Calculated properties

Compound & Symmetry & Theory & Remark & Atomic volume [Å^3/atom] & experimental value \\
\hline
rock-salt lanthanum monosulfide & - & PET-OMat-S (machine-learned potential) & - & 25.4 & volume = 25.08 Å³/atom (diffraction) \\
AlFeGe & P4/nmm, no. 129 & PBEsol & - & 14.0 & - \\
rock-salt MgSe & Fm-3m & MACE-MPA-0 (machine-learned potential) & - & 20.8 & - \\
lead pyrotantalate (Pb2Ta2O7) & C2/m, no. 12 & HSE06 & - & 18.2 & - \\
RhTeCl & C2/m, no. 12 & MACE-MPA-0+D3(BJ) (machine-learned potential) & - & 22.8 & - \\
Sc3UCo6Ge2 & P3m1 & SevenNet-0 (machine-learned potential) & - & 14.4 & - \\
Al3NiIr2Y3 & P-62m, no. 189 & MACE-MPA-0 (machine-learned potential) & - & 18.9 & - \\
Al3FeSc4 & P4/mmm, no. 123 & SevenNet-0 (machine-learned potential) & - & 18.6 & - \\
NiBi2Ba2Te2O12 & R-3, no. 148 & r2SCAN & - & 13.6 & - \\
Fe2NpSi2 & I4/mmm, no. 139 & r2SCAN & doubtful: it relaxed to a cell whose proportions differ from the given one's by over 8% & 15.9 & - \\
Sr2Ba2O3 & Cmm2, no. 35 & N12 & - & 28.4 & - \\
Cu2BaS2 & Pnma, no. 62 & SevenNet-l3i5+D3(BJ) (machine-learned potential) & - & 18.6 & volume = 19.67 Å³/atom (diffraction) \\